Simulation summary

[GFN1-xTB (tight binding)] NbSSe [P-6m2, no. 187], Ta_{Nb} (next to 6 S), 1 in 8: density of states within about 0.4 eV of the Fermi level = 1.000 states/eV per atom
[hybrid DFT (HSE06)] In3GaSe4 [Pm], sheet, 1 layer: calculated smallest direct gap = 2.535 eV
[DFT-PBE] lanthanum aluminum oxide LaAlO3 [I4/mcm, no. 140], Vac_{La}^×, 40-atom cell: mean outward shift of the defect site's first shell of neighbours = 0.091 Å, largest shift of a host atom = 0.293 Å
[rev-vdW-DF2] zirconium tin selenide ZrSn2Se6 [C2/m, no. 12], two-dimensional (2D) nanosheet, 2 layers: cleavage energy = 0.3 J/m²
[DFT (r2SCAN)] Ni2GeO4 [I41/amd], Al substituting for Ge, 1 in 4: net spin moment of the cell = 15 μB, largest spin moment on one atom = 1.622 μB
[r2SCAN+D3(BJ)] romarchite (OSn), two-dimensional (2D) nanosheet, 4 layers: electron affinity = 3.9 eV [experiment: OSn (P4/nmm): electron affinity = 3.8 eV (printed film about 4 nm thick, UPS)]
[r2SCANh] Cd2S3SeZn2 [Amm2, no. 38] (remark: doubtful: it includes the strain energy of another functional's geometry): energy of mixing from Zn4S3Se and Cd4S3Se in the Amm2 structure = 16.75 meV/atom
[DFT-PBEsol] Ge3N4 [I-43d, no. 220], Vac_{N}^×, 28-atom cell: calculated widest gap near the Fermi level = 0.951 eV, calculated gap between filled and empty levels = 0.000 eV
[DFT (r2SCAN)] GeNiPdSi [Pmm2, no. 25], (110)-oriented surface, 9.4 Å film (remark: doubtful: it includes the strain energy of another functional's geometry): surface energy = 0.7 J/m²
[DFT-PBEsol] GeSi3C3Sn [Cm], P substituting for Si (next to 4 C), 8.33% P: density of states within about 0.4 eV of the Fermi level = 0.141 states/eV per atom
[DFT (r2SCAN)] MgO [Fm-3m], (001) surface, 8.4 Å film: ionization potential = 5.5 eV [experiment: MgO (Fm-3m): ionisation energy = 9.1 eV (UPS)]
[DFT-PBEsol] Ag2GeK2O6Si [C2, no. 5]: hole mass (harmonic mean over directions) = 1.101 m_e, highest zone-centre vibration of the computed cell = 956.5 cm⁻¹
[WC] cobalt nickel silicide CoNiSi4 [R-3m, no. 166], Ga_{Co}, 1 in 4: density of states within about 0.4 eV of the Fermi level = 0.272 states/eV per atom
[SevenNet-l3i5 (machine-learned potential)] intermetallic AgAl [P-6m2, no. 187], Al_{Ag}^×, 36-atom cell, Al-rich: defect formation energy = 0.1 eV
[DFT-PBE] magnesium gallium aluminum oxide Mg2GaAl3O8 [R-3m, no. 166], Co_{Al}, 1 in 6 (remark: doubtful: it includes the strain energy of another functional's geometry): substitution energy = 5.1 eV
[DFT (LDA)] alpha-NiS, (11-20)-oriented surface, 3.4 Å film: work function = 5.2 eV
[MACE-MPA-0 (machine-learned potential)] t-HfO2: volume = 11 Å³ per atom [experiment: HfO2 (P21/c): volume = 11.53 Å³/atom (diffraction)]
[DFT-PBE] Al3SbAs2 [P3m1], neutral Sb vacancy, 24-atom cell (remark: doubtful: the moment doesn't fit the electron count, so bands are partly filled on this k-mesh): calculated gap between filled and empty levels = 0.000 eV
[DFT-PBEsol] vanadium sulfide VS2 [P4_2/mnm, no. 136], (100)-oriented surface, 11.3 Å film: surface energy = 0.5 J/m²
[DFT (LDA)] CCr2NNb2 [P4mm, no. 99], Ta_{Nb} (next to 4 C and 1 N), 1 in 8: density of states within about 0.4 eV of the Fermi level = 0.445 states/eV per atom
[optB88-vdW] GaBP2 [P3m1], (11-20) surface, 3.5 Å film: electron affinity = 4.3 eV
[AM05] L12 Au3Pt [Pm-3m, no. 221] (remark: doubtful): density of states within about 0.4 eV of the Fermi level = 0.468 states/eV per atom
[r2SCAN+rVV10] titanium selenide TiSe2, Bi_{Ti} in a sheet, 25% Bi (remark: doubtful): density of states within about 0.4 eV of the Fermi level = 0.331 states/eV per atom
[DFT-PBEsol] TaNb5N6 [Cm], Sn substituting for Nb (site 1 of 5), 1 in 15: density of states within about 0.4 eV of the Fermi level = 0.247 states/eV per atom
[DFT-PBEsol] O3SSn2 [R-3m, no. 166]: energy of formation = -1.3 eV per atom
[DFT (r2SCAN)] Ni2P [P-62m], (10-10) surface, 5.0 Å film: density of states within about 0.2 eV of the Fermi level = 0.509 states/eV per atom
[DFT-PBEsol] intermetallic ScZn12 [C2/m, no. 12], H_{i}^×, 26-atom cell: density of states within about 0.4 eV of the Fermi level = 0.218 states/eV per atom
[DFT-PBEsol] Y2In2Sc4Al3GaN12 [C2] (remark: doubtful: it includes the strain energy of another functional's geometry): energy of mixing from YInSc2Al2N6 and YInSc2Ga2N6 in the C2 structure = 0.771 meV/atom
[DFT (r2SCAN)] lead tin selenide Pb2SnSe3 [P-3m1, no. 164]: energy of formation = -0.6 eV per atom
[DFT-PBE] AlC4SiZr6 [P-6m2, no. 187], Vac_{Zr}^× (site 2 of 3), 36-atom cell, from the pure elements (remark: doubtful: it includes the strain energy of another functional's geometry): defect formation energy = 5.2 eV
[PBE+D3(BJ)] defect stannite ZnIn2Se4 [I-42m], (101) surface, 15.7 Å film (remark: doubtful: it includes the strain energy of another functional's geometry): surface energy = 0.6 J/m²
[DFT-PBEsol] ordered In0.5Ga0.5N [Pmc2_1, no. 26]: volume = 13 Å³ per atom